DyNi2B2 (space group C2/c) / phonons alone in PBEsol, at 300 K / electron mean free path λ (300 K) 4.1 nm
Zn4Se3S (space group P-43m) / DFT (r2SCAN) / G-modulus 31 GPa / E-modulus 81 GPa
monoclinic Co3Ni7 (space group C2/m, monoclinic) / DFT (r2SCAN) / volume per atom 10.6 Å^3/atom
tetragonal LaRh2Ge2 (space group I4/mmm, tetragonal) / DFT (r2SCAN) / volume per atom 18.7 Å^3/atom
hexagonal LaAu3Si2 (space group P6/mmm, hexagonal) / DFT (r2SCAN) / crystal density 11.11 g/cm^3 / signed distance to the hull of all other phases (positive above) 246 meV atom⁻¹ / E_coh 4.26 eV/atom / total DOS at the Fermi energy 0.33 per eV per atom
SrZrO3 (space group Pnma) / phonons at Γ and the response to a field (r2SCAN) / AMSET input static dielectric constant ε_0 35.7 / effective polar optical phonon energy 72 meV
monoclinic GeTe2 (space group P21/c, monoclinic), temperature: 300 / Boltzmann equation in r2SCAN+rVV10 / average lattice thermal conductivity at 300 K from the Boltzmann transport equation with r2SCAN 0.56 W/m-K / lowest principal lattice thermal conductivity at 300 K from the phonon Boltzmann equation with r2SCAN force constants 0.33 W/m-K / r2SCAN Boltzmann-transport lattice thermal conductivity anisotropy (highest/lowest direction) at 300 K 2.66 / mean relative phonon linewidth at 300 K (BTE, r2SCAN) 2.94 % / wave-like tunneling fraction of the lattice thermal conductivity at 300 K from the Boltzmann transport equation with r2SCAN 15.57 %
tetragonal Bi2NiO6 (space group P42/mnm, tetragonal) / r2SCAN+U with the gap of HSE06, with independent particles / k_film(365 nm) 0.83 / Re(ñ) of the film at 365 nm 2.40
orthorhombic Ag2SnTe2S (space group Cmc21, orthorhombic) / hybrid DFT (HSE06) / calculated electronic band gap 0.58 eV
monoclinic SbAs3Te6 (space group P21/m, monoclinic) / G0W0 from HSE06 with spin-orbit coupling / E_inv (G0W0, negative for inverted bands) 0.66 eV / G0W0 class margin 0.66 eV
rhombohedral ordered Zr0.25Ti0.75N (space group R-3m, rhombohedral) / DFT (r2SCAN) / bulk modulus K 282 GPa
Cu2SnSe2S (space group Cc), temperature: 300 / Boltzmann equation in r2SCAN / average frequency-normalised phonon broadening at 300 K at the r2SCAN level 3.7 % / wave-like tunneling fraction of the lattice thermal conductivity at 300 K from the Boltzmann transport equation with r2SCAN 2.44 %
trigonal Mg3SeS2 (01-11) (space group P-3m1, trigonal) / DFT (r2SCAN) / surface formation energy 0.61 J/m²
Sc4GeS3 (space group R-3m), spin-orbit: if heavy / r2SCAN with the coupling to phonons / r2SCAN electronic specific heat coefficient γ, including any spin-orbit correction 10.67 mJ/(mol K²)
cubic Co (space group Fm-3m, cubic) / DFT (r2SCAN) / volume per atom 10.8 Å^3/atom [expt.: volume 11.13 Å³/atom (diffraction)]
Ca5Sn2 (space group Cccm) / DFT (r2SCAN) / crystal density 3.19 g/cm^3 / signed distance to the hull of all other phases (positive above) 50 meV atom⁻¹ / E_coh 3.03 eV/atom / total DOS at the Fermi energy 0.17 per eV per atom